Computed values

hexagonal BiInNi2 (space group #187), substitutional Sn impurity at the Bi site (site 1 of 2), 1 of 9 replaced; DFT-r2SCAN; lattice constant a: 5.353 Å; lattice constant c: 8.624 Å; mean dopant-site bond length (CN = 6): 2.627 Å; relative change in mean atomic volume: -0.690 %
hexagonal Al3NiTi2 (space group #194); DFT-PBEsol; formation energy: -0.48 eV atom⁻¹
tetragonal LaCu4Sb3O4S2Se2 (space group #107); DFT-HSE06; mixing enthalpy with respect to P4mm Cu2Sb2O2SSe and P4mm Cu2La2O2SSe: -30.13 meV atom⁻¹
tetragonal PdRb2H2 (space group #139), (001) surface plane, 6.3 Å thick layer; GW (G₀W₀@r²SCAN) (remark: doubtful); computed Eg^dir: 2.835 eV
cubic Sn2Ir (space group #225), substitutional Pt impurity at the Ir site, 1 of 8 replaced; DFT-PBEsol; mean density of states in a window of roughly ±0.4 eV centred on EF: 0.423 states/eV per atom
orthorhombic Cu3Sr2O5 (space group #71); DFT-r2SCAN; mean density of states in a window of roughly ±0.4 eV centred on EF: 0.414 states/eV per atom
rhombohedral Pb3MgS2Se2 (space group #160), (11-20) surface plane, 10.3 Å thick layer; DFT-r2SCAN; E_vac − E_VBM: 4.73 eV
rhombohedral Sn2Pb3Se4Te (space group #160), (11-20) surface plane, 4.3 Å thick layer; DFT-r2SCAN; E_vac − E_VBM: 4.83 eV
monoclinic Ir4Ta2ScYSb4 (space group #6); DFT-PBEsol; hole effective mass mh* harmonically averaged over directions: 0.720 m0
cubic Zr3GeO8 (space group #215); DFT (LDA) (remark: doubtful); hole effective mass mh* harmonically averaged over directions: 2.598 m0
rhombohedral Al8Mn5, substitutional Mo impurity at the Al site (next to 8 Al and 3 Mn), 1 of 16 replaced; GAM (remark: doubtful: it includes the strain energy of another functional's geometry); substitution energy E_sub: -0.03 eV
tetragonal Pt (space group #139), (110) surface plane, 16.6 Å thick layer; DFT-r2SCAN; work function Φ: 5.61 eV; vs measured: Pt (Fm-3m): work function 5.4 eV ((110) face)
tetragonal Ga4La3Cl (space group #140), substitutional Al impurity at the Ga site, 1 of 16 replaced; TM; mean density of states in a window of roughly ±0.4 eV centred on EF: 0.398 states/eV per atom
hexagonal CuMgSb (space group #186), (10-10) surface plane, 11.2 Å thick layer; DFT-r2SCAN; mean density of states in a window of roughly ±0.2 eV centred on EF: 0.160 states/eV per atom
GaAlSb2 (space group Pmn21); PET-OMat-S (machine-learned potential); V/N: 30.1 Å³ per atom
tetragonal RuCr3 (space group #123), (110) surface plane, 4.0 Å thick layer; DFT-PBEsol (remark: doubtful); work function Φ: 4.84 eV